## ordered ZnSnAs$_{1.5}$P$_{0.5}$ (Fmm2)
r2SCAN+rVV10 results
magnetic moment: 0.00 μB/atom

## FePdSnGeS4 (P1)
r2SCAN+rVV10 results
formation energy: -0.32 eV/atom

## B$_{2}$Mn$_{4}$Si(111) slab (Cmmm)
r²SCAN results
surface energy: 1.83 J/m²

## Be3SiB2 (P42/nmc)
r²SCAN results
bulk modulus B: 163 GPa

## LaF3 (Pnma)
r²SCAN results
mean atomic volume: 14.3 Å³ per atom
experimental value: LaF3 (P-3c1): volume = 13.80 Å³/atom (diffraction)

## MoMn2C (Pnma, No. 62)
r²SCAN results
maximum local magnetic moment: 2.27 μ_B
J$_{s}$: 0.00 T
magnitude of the spin polarisation P at the Fermi energy: 0.00 %
energy by which FM order is favored over the best competing order: -84 meV per magnetic atom

## Ge$_{2}$La$_{2}$Pt (I4$_{1}$md), spin-unpolarized
r²SCAN results
mean atomic volume: 24.7 Å³ per atom

## Si$_{5}$Y (P$\bar{4}$m2)
r²SCAN results
formation energy: -0.09 eV/atom

## O$_{7}$Rb$_{2}$Se$_{2}$ (P1)
HSE results
calculated smallest direct band-gap energy E$_{g}$,dir: 5.41 eV
calculated band gap including spin-orbit coupling: 5.39 eV

## Sc$_{3}$Se$_{5}$ (Cmcm)
r2SCAN+rVV10 results
formation energy: -1.68 eV/atom

## Nb3CrGaN (P213)
r²SCAN results
magnetic moment: 0.00 μB/atom

## BiFTe (P3m1)
r²SCAN results
formation energy: -1.22 eV/atom

## AlCa$_{3}$Co$_{5}$Si$_{6}$ (Pmm2)
r²SCAN results
mean atomic volume: 15.2 Å³ per atom

## MgHgSe2 (I-42d)
r2SCAN+rVV10 results
formation energy: -0.83 eV/atom

## AlIrNbTe$_{5}$ (C2/m)
r2SCAN+rVV10 results
magnetic moment: 0.00 μB/atom

## As$_{5}$LaW$_{2}$ (P$\bar{1}$)
r2SCAN+rVV10 results
density: 8.71 g/cm³
E$_{compound}$ − E$_{competing}$ phases: 89 meV per atom
cohesive energy (E$_{coh}$): 4.99 eV/atom
N(E$_{F}$): 0.25 per eV per atom

## Hf$_{3}$N$_{5}$Ti (C2/m)
r²SCAN results
mean atomic volume: 12.1 Å³ per atom

## indium(III) antimonide (InSb) (Pa$\bar{3}$)
r2SCAN+rVV10 results
elastic shear modulus: 24 GPa
Young modulus: 61 GPa
experimental value: InSb (F-43m): shear modulus = 23 GPa (isotropic average); InSb (zincblende, F-43m): Young's modulus = 61.9 GPa (isotropic polycrystal average)

## C$_{2}$CdGaSc$_{6}$ (Fm$\bar{3}$m)
r²SCAN results
formation energy: -0.66 eV/atom

## Al3NbO6 (C2/m)
r²SCAN results
calculated E$_{g}$: 2.27 eV

## L10 CrPt(100) slab
r²SCAN results
workfunction: 4.36 eV

## CNiSr (I4/mmm)
r²SCAN results
formation energy: 0.09 eV/atom

## CCu$_{3}$LaO$_{5}$ (P$\bar{1}$)
r2SCAN+rVV10 results
density: 5.49 g/cm³
E$_{compound}$ − E$_{competing}$ phases: 47 meV per atom
cohesive energy (E$_{coh}$): 5.54 eV/atom

## AgFeO$_{6}$Se$_{2}$ (R$\bar{3}$)
r2SCAN+U+rVV10 results
maximum local magnetic moment: 4.02 μ_B
J$_{s}$: 0.00 T
energy by which FM order is favored over the best competing order: -17.3 meV per magnetic atom

## NiAs-type manganese monoxide
r2SCAN+rVV10 results
mean atomic volume: 10.7 Å³ per atom
experimental value: MnO (Fm-3m): volume = 11.02 Å³/atom (diffraction)

## Ru5PdGa6 (Immm), (101) surface
r²SCAN results
surface energy: 2.06 J/m²

## IrMnNiScY (P2$_{1}$/c), spin-unpolarized
r²SCAN results
density: 8.40 g/cm³
cohesive energy (E$_{coh}$): 4.93 eV/atom
N(E$_{F}$): 1.07 per eV per atom

## TaTe$_{5}$Y$_{2}$ (P312)
r2SCAN+rVV10 results
mean atomic volume: 32.6 Å³ per atom

## F$_{2}$SSn (P$\bar{1}$)
r2SCAN+rVV10 results
density: 4.06 g/cm³
E$_{compound}$ − E$_{competing}$ phases: 106 meV per atom
cohesive energy (E$_{coh}$): 3.87 eV/atom

## scandium(III) oxide (Sc$_{2}$O$_{3}$) (C2/m)
r²SCAN results
mean atomic volume: 12.0 Å³ per atom
experimental value: Sc2O3 (Ia-3): volume = 11.96 Å³/atom (diffraction)

## ClN$_{2}$S$_{3}$ (Pbca)
r2SCAN+rVV10 results
mean atomic volume: 18.9 Å³ per atom
experimental value: volume = 19.44 Å³/atom (diffraction)

## CuFe$_{2}$Ge (P4/mmm)
r²SCAN results
remark: the magnetic order is undecided
magnetic moment: 1.30 μB/atom